DFT results

PbSnO2 (space group Pbcm), 2 + 2 superlattice
functional: r2SCAN+rVV10
calculated band gap: 1.67 eV

Al2SeSBr2 (space group Pm)
functional: mTASK
calculated band gap: 4.56 eV

InZr2Mg (space group P4/mmm)
functional: r2SCAN+SOC
calculated band gap: 0.00 eV

AlCoRhMn (space group F-43m)
functional: PBEsol
calculated band gap: 0.00 eV

C15 TiCo2 (space group Fd-3m)
functional: HSE06
calculated band gap: 0.00 eV

InAu3Sb2 (space group I4/mmm)
functional: HSE06
calculated band gap: 0.00 eV

Pt2CoFe3 (space group P2/m)
functional: PBEsol
calculated band gap: 0.00 eV

ZnCdTi2O6 (space group R3), 1 + 1 superlattice
functional: r2SCAN
calculated band gap: 3.15 eV

CoFeNbMg (space group P4/nmm), 1 + 1 superlattice
functional: HSE06
calculated band gap: 0.00 eV

aluminum nitride
functional: AK13
calculated band gap: 5.47 eV
measured: band gap 6.0 eV (wurtzite, 300 K)

AgNi (space group Cmmm)
functional: PBEsol
calculated band gap: 0.00 eV

GaAlCu2Te4 (space group I-4), 1 + 1 superlattice
functional: r2SCAN
calculated band gap: 0.96 eV
measured: GaAlCu2Te4 (alloy, I-42d): band gap 1.45 eV (nanostructure)

Ni3GeTe2, two-dimensional (2D) nanosheet, two layers, turned 180°, Te over Ge
functional: HSE06+D3(BJ)
calculated band gap: 0.00 eV

Ni2TeSe3S3 (space group P-31m), 2 + 2 superlattice
functional: HSE06
calculated band gap: 0.00 eV

PbPt4Y2Ge (space group P-3m1), 1 + 1 superlattice
functional: r2SCAN
calculated band gap: 0.00 eV

GaPd2CaSr (space group P2), 2 + 2 superlattice
functional: HSE06
calculated band gap: 0.00 eV